{"formula": "hcp Hf", "sg": "P63/mmc", "xc": "MACE-MPA-0 (machine-learned potential)", "volume per atom [Å3/atom]": 22.4, "expt.": "volume = 22.38 Å³/atom (diffraction)"}
{"formula": "zirconium aluminum nitride ZrAlN", "sg": "P31m, trigonal", "xc": "PBE", "volume per atom [Å3/atom]": 13.7}